First-principles data

[MACE-MPA-0 (machine-learned potential)] BiCrO3 (space group #155): volume = 13.4 Å³/atom; vs experiment: BiCrO3 (C2/c): volume = 11.77 Å³/atom (80 K, diffraction)
[PBE] InGaN2(0 1 0) slab (space group #8), 5.1 Å thick film: electron affinity = 4.75 eV